formula & space group & system & theory & remark & bulk modulus [GPa] & expt. \\
\hline
HfNbMn3Ge4 & Fmm2 & - & MACE-MPA-0 (machine-learned potential) & - & 125 & - \\
tetragonal Cu$_{6}$AgAuZn$_{4}$ intermetallic & I4/mmm & - & PBEsol & - & 144 & - \\
rhombohedral WHfCSi & R3m & - & MACE-MPA-0 (machine-learned potential) & - & 140 & - \\
hexagonal Sc$_{3}$GaN$_{2}$ (scandium gallium nitride) & P6$_{3}$/mmc & - & PET-OMat-S (machine-learned potential) & - & 120 & - \\
cubic titanium disulfide & Pa-3 & - & r2SCAN+D3(BJ) & - & 115 & TiS2 (P-3m1): bulk modulus 45.9 GPa (by x-ray diffraction under pressure) \\
TaW2Ag & Fm-3m & - & EAM (force field) & doubtful: the cell is unstable against strain in DFT & 253 & - \\
monoclinic Y$_{2}$CuAgSe$_{4}$ (yttrium copper silver selenide) & Pm & - & MACE-MPA-0 (machine-learned potential) & - & 57 & - \\
anatase-type tin dioxide & - & - & SevenNet-0 (machine-learned potential) & - & 135 & SnO2 (P42/mnm): bulk modulus 212.3 GPa (single crystal, 298 K, ultrasonic pulse superposition) \\
cubic YAl$_{12}$ intermetallic & Fm-3m & - & r²SCAN & - & 55 & - \\
tetragonal SrPdGe$_{3}$ (strontium palladium germanide) & I4mm & - & HSE06 & - & 78 & - \\
triclinic Cs$_{2}$KPb$_{2}$Cl$_{8}$ (cesium potassium lead chloride) & P-1 & - & PET-MAD-S 1.6 (machine-learned potential) & - & 9 & - \\
triclinic Ag$_{2}$SrSiO$_{3}$Se & P1 & - & MACE-MPA-0+D3(BJ) (machine-learned potential) & - & 54 & - \\
Co4In3Sn2Sb & P3m1 & - & PET-OMat-S (machine-learned potential) & - & 84 & - \\
orthorhombic V$_{2}$In intermetallic & Cmcm & - & PET-MAD-S 1.6 (machine-learned potential) & - & 145 & - \\
monoclinic TaMoCr$_{2}$C$_{2}$ (tantalum molybdenum chromium carbide) & Pm & - & r²SCAN & - & 286 & - \\
monoclinic Se$_{2}$Br & C2/m & using the Se$_{2}$Cl cell parameters & r2SCAN+D3(BJ) & - & 38 & - \\